With AM05+SOC, we obtain for LiAuCl2 in I-42d a calculated smallest direct gap of 0.904 eV. Calculations on rhombohedral LaNiZnAl in R3m, rhombohedral with HSE06 yield a volume of 20.1 Å³ per atom. Calculations on trigonal CdBePH in P3m1, trigonal with TASK yield a density of states within about 0.2 eV of the Fermi energy of 0.096 states/eV per atom. With vdW-DF3-opt2, we obtain for hexagonal LiO in P63/mmc a volume of 8.1 Å³ per atom. Measurements on it find a volume of 8.47 Å³/atom (diffraction). With r2SCAN, we obtain for KGaBr3 in C2/m (remark: without LO-TO splitting) a highest Γ-point phonon frequency of 311 1/cm. With PBEsol, we obtain for tetragonal TaNi$_{2}$Si$_{2}$ in I4/mmm, tetragonal a density of states within about 0.2 eV of the Fermi energy of 0.498 states/eV per atom, a Hill shear modulus of 83.85 GPa, a Hill-averaged Young's modulus of 223.0 GPa, a C11 of 284.5 GPa, a C12 of 186.0 GPa and a C13 of 172.1 GPa. With AM05, we obtain for orthorhombic SrSn in Cmcm, orthorhombic a volume of 34.0 Å³ per atom. Measurements on it find a volume of 34.25 Å³/atom (diffraction). With PET-OMat-S (machine-learned potential), we obtain for tetragonal AgAlSnS$_{4}$ in I$\bar{4}$, tetragonal (under biaxial strain of +1.6% in the (001) plane) an E(ε) − E(0) of 1.426 meV/atom and a ⟨σ$_{∥}$⟩ (tension positive) of 0.605 GPa.